r²SCAN+rVV10 predicts that praseodymium gallium telluride (PrGaTe2) (space group Pmc2_1) (remark: 4f moments left out) has a net magnetic moment of 0.00 μB/atom.
In experiments on TaS2 (P63/mmc), the plasma energy is 2.98 eV (single crystal, in the basal plane, in-plane reflectivity). r²SCAN+rVV10, from the optical spectrum gives tantalum disulfide (space group P-6m2) a plasma energy of the free electrons of 2.26 eV.
r2SCAN gives Li2Si2O5 (space group Ccc2) a net magnetic moment of 0.00 μB/atom.
r²SCAN+rVV10 gives the (10-17) facet of intermetallic Ca2Pd3 (space group R-3m) a work function of 2.83 eV.
r²SCAN+U predicts that β-iron(II) molybdate has a volume of 13.8 Å³/atom.
r²SCAN's bands fitted to HSE06's (with spin-orbit coupling) predicts that tungsten iron silicide (WFeSi) (space group F-43m) has a band gap of the bands used, in HSE06 with spin-orbit coupling of 0.59 eV.
Boltzmann equation in r²SCAN, with Sc's mass set to 175 gives Sc3AlO6 (space group R-3) (temperature: 300, mass of: Sc, mass: 175.0) a mean lattice thermal conductivity at 300 K by the Boltzmann equation in r2SCAN, with one element's mass changed of 13.43 W/(m K), a lattice thermal conductivity in its best direction at 300 K by the Boltzmann equation in r2SCAN, with one element's mass changed of 14.07 W/(m K), a lattice thermal conductivity in its worst direction at 300 K by the Boltzmann equation in r2SCAN, with one element's mass changed of 12.14 W/(m K), a ratio of the best direction's lattice thermal conductivity to the worst's at 300 K by the Boltzmann equation in r2SCAN, with one element's mass changed of 1.16, a mean lattice thermal conductivity with one isotope of each element at 300 K by the Boltzmann equation in r2SCAN, with one element's mass changed of 13.43 W/(m K) and a mean width of the phonons, as a share of their frequency, at 300 K by the Boltzmann equation in r2SCAN, with one element's mass changed of 1.41 %.
HSE06 gives magnesium vanadium oxide (MgV4O10) (space group P-1) a calculated least direct gap of 2.75 eV, a density of 3.52 g/cm³ and an energy above competing phases of 21 meV/atom.
HSE06 gives Ag2BeSiTe4 (space group I-4) a calculated band gap of 1.78 eV.
r²SCAN+rVV10 gives the (010) facet of copper gallium telluride (Cu3GaTe4) (space group Pmn2_1) a surface energy of 0.47 J/m2.
r2SCAN predicts that Zn4O3Se (space group I-42m) has a net magnetic moment of 0.00 μB/atom.
HSE06 gives calcium titanium oxide (Ca2TiO4) (space group Pbca) a calculated least direct gap of 4.02 eV, a density of 3.69 g/cm³ and an energy above competing phases of 48 meV/atom.